When β-digallium triselenide (space group Cc) (biaxially strained by +1.5% in the (010) plane) is calculated with DFT (r2SCAN), the V/N is 26 Å^3/atom. As measured, unstrained Ga2Se3 (Cc) has a volume of 24.56 Å³/atom (diffraction).
We ran r2SCAN+D3(BJ)-ATM on SrZnSO5 (space group C2/c) and found that its V/N is 11 Å^3/atom.
When Al4Se3S3 (space group Cm) (+1% uniaxial strain along [001]) is calculated with HSE06+D3(BJ), the V/N is 20 Å^3/atom.
We ran DFT (r2SCAN) on PbGe$_2$Si$_5$ (space group R3m) and found that its V/N is 23 Å^3/atom.
When Ti$_4$ZnPd (space group Cmmm) is calculated with hybrid DFT (HSE06), the V/N is 16 Å^3/atom.
When CuGa$_2$AsS$_2$ (space group I$\bar{4}$m2) is calculated with HISS, the V/N is 20 Å^3/atom.
When Hf$_3$MnP$_4$ (space group P3m1) is calculated with DFT-PBEsol, the V/N is 16 Å^3/atom.
When cubic distrontium silicide (space group Fm$\bar{3}$m) (biaxially strained by -1.6% in the (001) plane) is calculated with DFT-PBEsol, the V/N is 35 Å^3/atom. Experiment gives unstrained Sr2Si (Pnma) a volume of 33.35 Å³/atom (diffraction).
We ran SevenNet-0 (machine-learned potential) on Sr2EuAl (space group P4mm) and found that its V/N is 41 Å^3/atom.
We ran PET-OMat-S (machine-learned potential) on beta-Si3N4 (space group P63/m) (+1% biaxial strain in the (0001) plane) and found that its V/N is 11 Å^3/atom. Measurements on unstrained Si3N4 (P63/m) find a volume of 10.39 Å³/atom (150 K, diffraction).
When MnPt$_5$ (space group Cmmm) (biaxially strained by +2% in the (010) plane) is calculated with PET-OMat-S (machine-learned potential), the V/N is 16 Å^3/atom.
When VSnS$_2$Se$_2$ (space group P$\bar{3}$m1) is calculated with HSE06+D3(BJ), the V/N is 21 Å^3/atom.
When Sr$_2$Se$_3$ (space group I4$_1$md) (external pressure of 2 GPa) is calculated with DFT-PBEsol, the V/N is 26 Å^3/atom.
When V$_2$Pt$_3$Zn (space group P4/mmm) is calculated with r2SCAN+SOC, the V/N is 14 Å^3/atom.
When ordered SnS$_{0.4}$Se$_{0.4}$Te$_{0.2}$ (space group R3m) is calculated with PET-OMat-S (machine-learned potential), the V/N is 28 Å^3/atom.
When strontium nitride (space group P$\bar{3}$m1) is calculated with PET-MAD-S 1.6 (machine-learned potential) (remark: doubtful: it relaxed to a cell whose proportions differ from the given one's by over 8%), the V/N is 27 Å^3/atom.